{"compound": "cubic barium yttrium tantalate", "experiment": "bulk modulus = 157 GPa (powder, synchrotron X-ray diffraction in a diamond anvil cell)", "method": "r2SCAN", "pressure derivative of the band gap [meV/GPa]": 14.8, "calculated band gap volume deformation potential [eV]": -2.24, "calculated derivative of the smallest direct gap with respect to ln V [eV]": -2.24, "bulk modulus [GPa]": 151}